DFT results

Within rVV10, CS2 in P4_2/mnm ((001) biaxial strain, ε = +2.25%) (remark: without LO-TO splitting) is found to have a highest optical phonon frequency at Γ of 1480 cm^-1. As measured, unstrained CS2 (Cmce) has a highest zone-centre phonon of 1530 cm⁻¹ (ATR infrared).